| compound | space group | case | theory | remark | result | lab value |
|---|---|---|---|---|---|---|
| rock-salt NbC | Fm3̄m | nitrogen dissolved at low concentration | r2SCAN meta-GGA | - | enthalpy of solution of N substituting for C -1.20 eV; heat of solution of nitrogen on the carbon sublattice at the solubility limit 0.18 eV; relaxation volume of N on the C site -0.7 Å3 | - |
| MnPtAl | P63/mmc | neutral Mn vacancy | r2SCAN meta-GGA | - | change in total cell magnetization due to one vacancy -4.2 μ_B | - |
| Pt32O | Pm-3m | no spin | r2SCAN meta-GGA | - | formation enthalpy 0.1 eV/atom | - |
| Y₂₀Si₁₁Bi | Amm2 | - | r2SCAN meta-GGA | - | theoretical density 4.75 g/cm3; decomposition energy ΔEd (compound minus competing phases) 6 meV per atom; cohesive energy Ec 5.04 eV/atom; electronic density of states at the Fermi level N(EF) 0.52 per eV per atom | - |
| BiTmO₃ | R3c | - | r2SCAN meta-GGA | 4f moments left out | total magnetic moment per atom 0.0 μ_B/atom | - |
| Ta₂MnZn₂O₈ | C2/c | - | HSE06 hybrid DFT | - | volume per atom 12 Å^3/atom | volume = 11.48 Å³/atom (diffraction) |
| Zr6C2O | Pnnm | (001) surface | r2SCAN meta-GGA | - | E_vac − EF 3.0 eV | - |
| CaFeO2 | P-421m | (110) surface | band alignment (HSE06, as a correction to r2SCAN) | about 2.1 eV less on a face of like energy | HSE06 VBO for holes coming from InP 0.27 eV; minimum carrier injection barrier from InP at the lowest-energy surface in HSE06 0.27 eV | - |
| WLa₁₅Ba₈O₃₂ | R3̄m | - | HSE06 hybrid DFT | the magnetic order is undecided | total magnetic moment per atom 0.1 μ_B/atom | - |
| hexagonal close-packed Zr(0001) surface | - | - | r2SCAN meta-GGA | - | specific surface energy 1.8 J/m^2 | Zr (α (hcp), P63/mmc): mean surface energy = 1.9 J/m² |
| NbSiO4 | I41/amd | neutral Si vacancy, Si-rich | r2SCAN meta-GGA | - | E_form 2.6 eV | - |
| HgCu₂SiTe₃S | Cm | - | HSE06 hybrid DFT | - | computed band-gap energy 0.8 eV | - |
| Bi2NiO6 | P42/mnm | interstitial O | r2SCAN+U | - | ΔV_rel(O_i) 11.8 Å3; ΔM_tot of the cell on adding one O atom 0.86 μ_B; abs(ΔV) for one added O atom 11.84 Å3 | - |
| Mo₃Li₄O₈ | C2 | - | r2SCAN+U | - | volume per atom 11 Å^3/atom | - |
| Ta₂FeS₆ | P3̄1m | - | r2SCAN meta-GGA | the magnetic order is undecided | total magnetic moment per atom 0.0 μ_B/atom | - |
| In₄Pt₄Dy(0001) surface | P6₃/mmc | - | RPBE | - | RPBE ΔE_ads(*C) 4.174 eV; CH₃ adsorption energy (RPBE) 0.76 eV; ΔE(*C) − ΔE(*CH₃) (GGA-RPBE) 3.41 eV | - |
| HgAg₂GeTe₂S₂ | C2 | - | r2SCAN meta-GGA | - | total magnetic moment per atom 0.0 μ_B/atom | - |
| AuTc₂Hf₃ | P4/mmm | - | r2SCAN meta-GGA | - | formation enthalpy -0.6 eV/atom | - |
| Nb3V5 | Cmmm | - | r2SCAN meta-GGA | - | volume per atom 15 Å^3/atom | - |
| 4H-NbSe2 | P-6m2 | - | r2SCAN+rVV10 | the magnetic order is undecided | max. atomic moment 0.55 μ_B; μ_0M_s 0.15 T; absolute DOS spin polarization at EF 64 %; E(lowest non-FM order) − E(FM) 2 meV per magnetic atom | - |
| alacranite (As₈S₉) | - | Cl interstitial | r2SCAN+rVV10, against HSE06's band edges | - | donor ionisation energy (EC − ED) 1.58 eV; acceptor level above the VBM 0.90 eV; deepest defect energy level (above the VBM or below the CBM, whichever is closer) 0.90 eV | - |
| VTa₁₆Mg₇O₄₈ | Fmmm | - | HSE06 hybrid DFT | the magnetic order is undecided | total magnetic moment per atom 0.0 μ_B/atom | - |
| Ga₅Sc₃O₁₂ | Ia3̄d | - | the study of doping limits (r2SCAN, against HSE06's band edges) | - | n-type doping limit (E_CBM − EF) 1.00 eV | - |
| Ni₃Mo₂O₁₁Se | P1̄ | - | r2SCAN+U | - | bulk modulus B0 124 GPa | - |